crystal, space group, system, expt., theory, remark, result
PtNiGeSi, P21, "(100) surface, 9.7 Å film", -, AM05, -, work function 4.6 eV
HfMoAs4, Cm, "Zn substituting for As (next to 3 As, 2 Hf and 3 Mo), 1 in 24", -, r2SCAN, -, substitution energy E_sub 1.0 eV
AuCuAl4, "I422, #97", "neutral antisite Cu on the Au sublattice, 24-atom supercell", -, PBEsol, -, mean outward displacement of first-shell atoms from the defect site -0.074 angstrom; displacement d_max of the most displaced host atom 0.079 angstrom
Sn3PbO4, -, two-dimensional (2D) nanosheet, -, PBEsol, -, length of lattice vector a 5.406 angstrom; distance between the outermost atomic planes 2.441 angstrom
cuprostibite (Cu2Sb), -, "(100) surface, thickness t = 4.0 Å", -, revPBE, -, work function 4.7 eV
ScGaAl6N8, "P1, #1", -, -, r²SCAN0, doubtful: it includes the strain energy of another functional's geometry, excess enthalpy over a mechanical mixture of Cm GaAl3N4 and Cm ScAl3N4 5.244 meV/atom
ScCu2N2I, "P-6m2, #187", "(11-20) surface, thickness t = 4.8 Å", -, r2SCAN, -, mean nearest-neighbor separation 2.055 angstrom; z_max − z_min of the slab's atomic positions 4.984 angstrom; minimum interatomic distance 1.906 angstrom
Heusler MnCo2Si, -, "(110) surface, thickness t = 3.9 Å", -, PBEsol, -, magnetization M 1.1 μ_B/atom
MgY2NiCu, Cmmm, -, -, PET-OMat-S (machine-learned potential), -, B_0 63 GPa
rock-salt PbS, -, -, "volume 25.86 Å³/atom (120 K, diffraction)", PBE, -, volume per atom 27 Å3/atom
YTaMo4, "F-43m, #216", -, -, PBEsol, -, E_f 0.1 eV per atom
beta-TaNO, P21/c, "(001) surface, 5.2 Å film", -, HSE06@PBE, -, ionization potential (IP) 7.1 eV
211 MAX phase V2AlC, -, "(10-10) surface, thickness t = 7.5 Å", -, r2SCAN, -, surface energy σ 3.3 J/m^2
WTeO6, "R-3, #148", "Mo substitutional on W, 1 in every 4, with +1% equibiaxial strain parallel to (0001) in the ordered crystal's frame", -, PW91, doubtful: it includes the strain energy of another functional's geometry, substitution energy E_sub 1.1 eV
Sc4Ir7Si6, "Im-3m, #229", "Ti substitutional on Sc, on 1 of 8 sublattice sites", -, PET-OMat-S (machine-learned potential), -, substitution energy E_sub 0.7 eV
Ta5NbN6, "Pmm2, #25", -, -, rev-vdW-DF2, -, "near-Fermi-level density of states (DOS, window half-width ≈ 0.4 eV) 0.075 states/eV per atom"
Lu2S3, "R-3c, #167", "(0001) surface, thickness t = 6.0 Å", -, PBEsol, -, surface energy σ 1.0 J/m^2
FeSiAs, F-43m, "neutral As-on-Si antisite, 24-atom cell", -, revTPSS, -, "near-Fermi-level density of states (DOS, window half-width ≈ 0.4 eV) 0.603 states/eV per atom"
Ta, "Im-3m, #229", "(001) surface, thickness t = 8.2 Å", "Ta (Im-3m): mean surface energy 2.5 J/m² (solid-vapor, at the melting point)", r2SCAN, doubtful: it includes the strain energy of another functional's geometry, surface energy σ 2.7 J/m^2
ordered Mg0.6Zn0.4O, "Immm, #71", "(010) surface, thickness t = 4.3 Å", -, r2SCAN, -, conduction band minimum below the vacuum level 2.4 eV
WIrO4, "Cmmm, #65", "(010) surface, thickness t = 13.5 Å", -, PBE, -, work function 4.9 eV
ordered Ge0.25Si0.75, "P3m1, #156", -, -, PBE, -, length of lattice vector a 3.896 angstrom; c lattice constant 6.436 angstrom
CdI2-type FeBr2, -, "two-dimensional (2D) nanosheet, N = 2 layers", -, LDA (VWN), -, magnetization M 1.3 μ_B/atom
Fe4Co, "I4/m, #87", "(110) surface, thickness t = 13.3 Å", -, PBEsol, -, surface energy σ 3.0 J/m^2
PbSnTe2, "R-3m, #166", "(11-20) surface, thickness t = 6.8 Å", -, HSE06, "doubtful: the step to a band edge, which was taken from another method's bands, may not hold here", work function 4.5 eV
TlInS2-II, -, "neutral Cu in an interstitial position, 28-atom cell, chemical potentials of the pure elements", -, SevenNet-0 (machine-learned potential), -, E_f 0.4 eV
ordered InP0.25As0.75, "Cm, #8", -, -, r2SCAN, -, mean P–neighbor distance (4 nearest neighbors) 2.575 angstrom
PbSiGe2, "R3m, #160", -, -, PET-MAD-S 1.6 (machine-learned potential), -, B_0 55 GPa
Mo4IrPt3, "Pmm2, #25", "Ta substitutional on Mo (site 4 of 4), 25% Ta-doped", -, PBE, "doubtful: the average over energy may be far from the value at the Fermi level itself, and can even change the other way", "near-Fermi-level density of states (DOS, window half-width ≈ 0.4 eV) 0.641 states/eV per atom"
chalcopyrite CuAlSe2, "I-42d, #122", "(110) surface, thickness t = 8.0 Å", bulk CuAlSe2 (I-42d): band gap 2.67 eV (direct), r²SCAN0, -, calculated minimum direct energy gap 3.619 eV
Co4CuAg3, P-6m2, -, -, optB86b-vdW, -, "near-Fermi-level density of states (DOS, window half-width ≈ 0.4 eV) 1.081 states/eV per atom; spin polarization around the Fermi energy -70.71 %; max. atomic spin moment m_s 1.643 μ_B"
NiAs-type BiNi, P63/mmc, "(10-10) surface, 10.7 Å film", -, PBEsol, -, work function 4.2 eV